Simulation summary

compound	space group	system	theory	remark	result	measured
GaP	-	-	GW (G0W0@PBE)	-	calculated min. direct gap 2.769 eV	smallest direct gap 2.74 eV (approximate)
sinoite (Si₂N₂O)	-	+2% uniaxial strain along [100], other dimensions held	r2SCAN+rVV10	-	calculated min. direct gap 5.289 eV	-
GeSi₃O₈	P3, no. 143	+0.8% uniaxial strain along [0001]	HSE06+D3(BJ)	-	calculated min. direct gap 6.656 eV	-
ScInAlN3	P3m1	+1.8% shear strain between [1-100] and [0001]	GGA-PBE	-	calculated min. direct gap 1.505 eV	-
2H delafossite CuGaO₂	-	-	mBJ	-	calculated min. direct gap 2.296 eV	CuGaO2 (Pna21): optical gap 1.47 eV (at an unstated temperature, by diffuse reflectance, on a powder)
orthorhombic perovskite KNbO₃	-	-	revPBE	-	calculated min. direct gap 3.084 eV	-
LiBeP	P4/nmm	+1% biaxial strain in the (001) plane	HSE	-	calculated min. direct gap 2.308 eV	-
SrAl₂HfO₆	R32, no. 155	-	PBE0@PBE	-	calculated min. direct gap 6.178 eV	-
4H-SiC	P63mc	at 6 GPa	HSE06+D3(BJ)	-	calculated min. direct gap 4.425 eV	SiC (3C, F-43m) at ambient pressure: smallest direct gap 6.0 eV (298 K)
PbF₂	P2₁2₁2₁, no. 19	+4.5% shear strain between [100] and [010]	B3LYP	-	calculated min. direct gap 5.969 eV	unstrained PbF2 (cubic, Fm-3m): band gap 5.0 eV
Sc₂O₃	R3̄c, no. 167	-	GGA-PBE	-	calculated min. direct gap 4.217 eV	Sc2O3 (Ia-3): band gap 5.9 eV (single crystal)
Pb₃HfZrTiO₉	P3m1, no. 156	+1% biaxial strain in the (0001) plane	PBE0	-	calculated min. direct gap 4.801 eV	-
β-WSi₂	-	-	HSEsol	-	calculated min. direct gap 1.168 eV	-
Sr2TiSnO6	Fm-3m	-	SCAN	-	calculated min. direct gap 3.480 eV	-
KLaSn₂O₆	P4/mmm, no. 123	+1% biaxial strain in the (110) plane	HSE06@PBE	-	calculated min. direct gap 3.872 eV	-
Si	-	-	PBE0	-	calculated min. direct gap 4.069 eV	smallest direct gap 3.4 eV (298 K, at Γ)
vacancy-ordered double perovskite Cs₂SnBr₆	Fm3̄m, no. 225	on the lattice of Cs2SnCl6	HSE06@PBE	-	calculated min. direct gap 2.153 eV	-
Pb₂O₃	Cmcm, no. 63	+2% uniaxial strain along [100]	PBE0@PBE	-	calculated min. direct gap 2.311 eV	-
Bi5Sb3Se12	Pm	-	PBE0@PBE	-	calculated min. direct gap 2.129 eV	-
MoO₃	-	free-standing 2D crystal, -0.75% biaxial strain in its plane	GGA-PBEsol	doubtful	calculated min. direct gap 2.416 eV	-
Sr₂NCl	R3̄m, no. 166	-2% biaxial strain in the (0001) plane	r²SCAN	-	calculated min. direct gap 2.105 eV	-
tetragonal SiS₂	-	-	GGA-PBE	-	calculated min. direct gap 3.287 eV	-
CuGaSSe	Cc, no. 9	+2.4% biaxial strain in the (100) plane, other dimensions held	r²SCAN	-	calculated min. direct gap 0.422 eV	unstrained CuGaSSe (I-42d): optical gap 1.92 eV (temperature not clearly stated, probably 77 K, absorption)
rhombohedral BiFeO₃	R3c, no. 161	-	HSE	-	calculated min. direct gap 3.333 eV; max. atomic spin moment ms 4.118 Bohr magnetons	ordered moment 4.11 μB (rhombohedrally distorted perovskite, single crystal, for Fe)